Calculated properties

Crystal & Space group & System & Theory & Remark & Result & observed \\
\hline
Sn3Sr5 & P6_3/mcm, no. 193 & - & DFT-r2SCAN & - & formation energy -0.69 eV atom⁻¹ & - \\
wurtzite-derived MgGeN2 & - & - & DFT-r2SCAN & - & ρ_calc 4.42 g/cm3; energy relative to competing phases -255 meV atom⁻¹; E_coh 4.53 eV atom⁻¹ & density 4.41 g/cm³ (X-ray density, X-ray powder diffraction) \\
Mn2CrSbO6 & P21/c & - & DFT-HSE06 & - & calculated bandgap 3.49 eV & - \\
GaPt3Sc4 & Im-3m, no. 229 & - & DFT-r2SCAN & - & width of the photon-energy interval showing hyperbolic behaviour 0.00 eV; C* (CIE L*C*h) 15.3; CIELAB L* 71; color coordinate a* 6; CIELAB b* 14; minimum plasma energy over polarizations 5.07 eV & - \\
YAl3Cl12 & P3112 & (10-10) surface & r2SCAN+rVV10 & - & surface energy γ 0.11 J/m^2 & - \\
Y2CTe & P63/mmc & - & DFT-r2SCAN & - & V/N 22.5 Å³ per atom & - \\
Ba2MgH6 & P-3m1 & - & DFT-r2SCAN & - & r2SCAN-calculated ε_inf 4.42 & - \\
LiPbInO4 & Imma & - & DFT-HSE06 & - & calculated bandgap 2.68 eV & - \\
InLa2Te (001) & P4/mmm, no. 123 & - & r2SCAN+rVV10 & - & WF 4.36 eV & - \\
HgGeP2O8 & C2/m, no. 12 & - & DFT-HSE06 & without LO-TO splitting & maximum zone-center phonon frequency (no LO-TO splitting) 1176 cm^-1 & - \\
CuHf3N & Cmcm, no. 63 & - & DFT-r2SCAN & - & shear modulus 93 GPa; modulus of elasticity 236 GPa & - \\
Hf4NbN5 & I4/m & (100) surface & DFT-r2SCAN & - & surface energy γ 2.09 J/m^2 & - \\
IrFe2 (102) & I4/mmm, no. 139 & - & DFT-r2SCAN & - & WF 4.59 eV & - \\
BaPo & Fm-3m & - & AMSET without the carriers' screening of phonons (r2SCAN's bands fitted to HSE06's, with spin-orbit coupling) & - & fraction of electron scattering due to polar phonons in the pure crystal at 300 K 99 %; thermoelectric power factor (PF) anisotropy ratio, best/worst axis, with electron doping optimised for the best axis (AMSET, T = 300 K) 1.0; maximum n-type power factor along the best axis at 300 K (AMSET) 6.6 μW/(cm K²); electron conductivity σn at 300 K (10¹⁹ electrons/cm³, AMSET) 50 S/cm; electron drift mobility μ computed using AMSET at a carrier density of 10¹⁹ cm⁻³ and 300 K 31 cm2/V·s & - \\
Ru7Co & P-6m2, no. 187 & - & DFT-r2SCAN & - & V/N 13.2 Å³ per atom & - \\
DyRbO2 & R-3m, no. 166 & - & DFT-HSE06 & 4f levels left out & calculated bandgap 5.07 eV & - \\
ThTe3 & P2_1/m, no. 11 & temperature: 300 & HSE06+D3 & - & BTE-calculated κ_latt in the direction of easiest heat flow at 300 K (DFT-HSE06) 3.18 W/m-K; average isotopically pure lattice thermal conductivity at 300 K (BTE, HSE06) 2.42 W/m-K; Γ_4ph/Γ_total of heat-carrying modes (300 K, BTE, HSE06) 12.4 %; phonon mean free path at which the normalized cumulative κL reaches 0.5 (BTE with HSE06, T = 300 K) 24.8 nm; lattice thermal conductivity κa at 300 K (Boltzmann transport, HSE06 hybrid functional) 3.07 W/m-K; κph,b (300 K, HSE06 BTE) 3.18 W/m-K & - \\
InSn2Te3 & P-3m1 & - & DFT-r2SCAN & - & magnetic moment per atom 0.00 Bohr magnetons per atom & - \\
MoInO3 & P-1, no. 2 & temperature: 300 & DFT-r2SCAN & without scattering by spins & lattice contribution to the thermal conductivity at 300 K, maximized over direction (Boltzmann equation, r2SCAN functional) 4.00 W/m-K; mean κ_lat at 300 K with no phonon–isotope scattering (r2SCAN phonon BTE) 3.38 W/m-K; κ_lat along the a axis at 300 K from the phonon Boltzmann equation in r2SCAN 3.29 W/m-K; κL along b at 300 K (r2SCAN, phonon BTE) 2.60 W/m-K; phonon thermal conductivity along the c axis at 300 K from r2SCAN Boltzmann transport calculations 3.59 W/m-K & - \\
DyAl2Si2 & P-3m1 & - & DFT-r2SCAN & - & ρph(300 K) along the best-conducting direction (r2SCAN, SOC-corrected where applicable) 10.46 μΩ cm & - \\
Y5AsS4 (010) & Immm, no. 71 & - & DFT-r2SCAN & - & WF 2.35 eV & - \\
Al3Pt2La5 & Cmcm, no. 63 & - & DFT-r2SCAN & - & lowest principal value of ρe-ph at 300 K from the r2SCAN functional 172.86 μΩ cm & - \\
MnFeGa & P4/mmm & - & DFT-r2SCAN & - & formation energy -0.04 eV atom⁻¹ & - \\
Be4CdTe5 & I-4m2, no. 119 & - & r2SCAN with independent particles and HSE06's gap & - & variation of the optical absorption onset with polarisation 0.38 eV; ε∞ (IPA) 7.08; maximum theoretical power conversion efficiency (PCE) of a solar absorber layer 500 nm thick 2.7 %; α(589 nm) 0.00 per μm & - \\
YSbSe3 & P2_1/m, no. 11 & - & DFT-r2SCAN & - & bulk modulus B0 22 GPa & - \\
Ga2MgGeN4 & I-42m, no. 121 & - & HISS & - & band gap calculated with HISS 4.29 eV; calculated difference between the lowest direct and fundamental band gaps (E_dir − Eg) in HISS 0.00 eV & - \\
RuPb2CaO6 (01-12) & R-3, no. 148 & - & DFT-r2SCAN & - & surface energy γ 0.64 J/m^2 & - \\
Mo2Ra3O9 & R-3c, no. 167 & - & DFT-r2SCAN & - & bulk modulus B0 72 GPa & - \\
Ti3Hf2C4 & C2/m, no. 12 & - & r2SCAN, from the optical spectrum & - & intraband plasma frequency 3.53 eV & - \\
defect chalcopyrite Ga2HgTe4 & - & - & DFT-r2SCAN & - & ρ_calc 6.17 g/cm3; energy relative to competing phases -20 meV atom⁻¹; E_coh 2.55 eV atom⁻¹ & density 6.42 g/cm³ (tetragonal defect chalcopyrite type, directly measured density) \\
Zr3TiN4 & R-3m & - & r2SCAN with the coupling to phonons & - & linear specific heat coefficient γel (r2SCAN, incl. any SOC correction) 11.96 mJ/(mol K²) & - \\
ZnTe & - & - & DFT-HSE06 & - & calculated lowest direct bandgap 2.15 eV; calculated E_gap with SO coupling 1.85 eV; ρ_calc 5.52 g/cm3; energy relative to competing phases -417 meV atom⁻¹ & band gap 2.26 eV, band gap 2.26 eV (cubic, 300 K), density 5.51 g/cm³ (cubic, 298 K) \\